Simulation summary

Formula & Space group & Case & Method & Remark & Result & lab value \\
\hline
Pt$_{3}$NiCo$_{2}$ & P3m1 & - & EAM (force field) & without LO-TO splitting & highest optical phonon frequency at Γ 298 cm-1 & - \\
MoS$_{3}$ & Pnma & - & rev-vdW-DF2 & - & density 3.341 g/cc; mean distance to the closest neighbouring atom 2.198 angstrom; unit-cell edge length a 14.37 angstrom; length of lattice vector b 4.441 angstrom; cell parameter along the c axis 5.987 angstrom; mean distance between the S site and its first-shell neighbors 2.272 angstrom & - \\
NbTaHfN$_{3}$ & P3m1 & - & WC & - & volume 11 Å³ per atom & - \\
ZnNiPt$_{2}$ & Pmmm & (010)-layered antiferromagnetic order & r2SCAN meta-GGA & - & density 15.55 g/cc; mean distance to the closest neighbouring atom 2.645 angstrom & - \\
ZnMn$_{3}$Ge$_{2}$ & P6/mmm & - & DFT (PBEsol) & - & volume 14 Å³ per atom & - \\
TlSrO$_{6}$I & P312 & - & DFT-LDA & - & CBM effective mass 0.42 m_0 & - \\
InMo$_{3}$Cr$_{2}$V$_{6}$ & Immm & under 6 GPa pressure & DFT (PBEsol) & - & calculated E$_{g}$ 0.0 eV & - \\
PdMgO$_{3}$ & P6$_{3}$/mmc & - & MACE-MPA-0 (machine-learned potential) & without LO-TO splitting & highest optical phonon frequency at Γ 675 cm-1 & - \\
Ir$_{7}$Ge$_{3}$Si & P-6m2 & - & r2SCAN meta-GGA & - & E$_{f}$ -0.1 eV/atom & - \\
ScSeTe & P-1 & - & DFT (PBEsol) & - & lowest Γ-point phonon frequency excluding acoustic modes (imaginary reported as negative) 59.41 cm-1 & - \\
NiTiSc & P-62m & - & optB86b-vdW & - & density of states N(E) averaged over approximately E$_{F}$ ± 0.2 eV 0.778 states/eV per atom & - \\
SnTi$_{2}$Ca$_{2}$O$_{8}$ & C2/m & uniaxial strain ε = -3% along [001] & r2SCAN+D3(BJ)-ATM & - & E$_{strained}$ − E$_{unstrained}$ 7.105 meV atom⁻¹; uniaxial stress (+ tensile, − compressive) -5.788 GPa & - \\
CoTa$_{2}$ & I4/mcm & - & DFT (PBEsol) & - & volume 15 Å³ per atom & volume = 15.49 Å³/atom (diffraction) \\
AgNiB$_{2}$F$_{8}$ & P-3m1 & constrained to the PdAgB$_{2}$F$_{8}$ lattice & r2SCAN meta-GGA & - & mean distance to the closest neighbouring atom 1.586 angstrom; mean distance between the nickel site and the 6 closest atoms 2.123 angstrom & - \\
ZrCuLa$_{3}$S$_{7}$ & P6$_{3}$ & biaxially strained by +1.2% in the (10-10) plane & HISS & - & calculated direct gap E$_{g}$,dir 3.261 eV; directional harmonic mean hole mass ⟨1/m$_{h}$*⟩⁻¹ 1.223 m_0 & - \\
ZnCuBaGe$_{2}$ & I-4m2 & - & PET-OMat-S (machine-learned potential) & - & volume 21 Å³ per atom & - \\
SnIn2Se2Te2 & I-4m2 & - & HSE06 hybrid DFT & doubtful: it includes the strain energy of another functional's geometry & E$_{f}$ -0.3 eV/atom & - \\
NiUP$_{2}$ & P4/nmm & biaxially strained by +1% in the (001) plane & r2SCAN meta-GGA & - & net spin moment 0.3 Bohr magnetons per atom & - \\
Co$_{3}$RuGeSi$_{3}$ & R3 & - & DFT-LDA & - & E$_{f}$ -0.6 eV/atom & - \\
TlHg$_{2}$LiS$_{4}$ & I-42m & - & r2SCAN meta-GGA & without LO-TO splitting & highest optical phonon frequency at Γ 361 cm-1 & - \\
stannite Cu2CdSnS4 & I-42m & - & DFT (PBEsol) & - & density 4.865 g/cc; mean distance to the closest neighbouring atom 2.335 angstrom; unit-cell edge length a 5.537 angstrom; cell parameter along the c axis 10.83 angstrom; mean distance between the cadmium site and the 4 closest atoms 2.528 angstrom & density = 4.75 g/cm³ (tetragonal, experimental), a = 5.586 Å (tetragonal) \\
TaSi$_{6}$C$_{3}$Ge$_{4}$ & R3m & - & PET-MAD-S 1.6 (machine-learned potential) & without LO-TO splitting & highest optical phonon frequency at Γ 807 cm-1 & - \\
Ga$_{5}$Mn$_{2}$Hf & I4/mmm & (100)-layered antiferromagnetic order & r2SCAN meta-GGA & - & density of states N(E) averaged over approximately E$_{F}$ ± 0.4 eV 0.518 states/eV per atom; maximum local spin moment 3.539 μ_B; E − E$_{FM}$ (FM-initialized reference) 218.4 meV per Mn atom & - \\
Al$_{2}$Mg$_{2}$Se$_{3}$Te$_{2}$ & P-3m1 & - & DD-r2SCANH & - & calculated direct gap E$_{g}$,dir 3.442 eV & - \\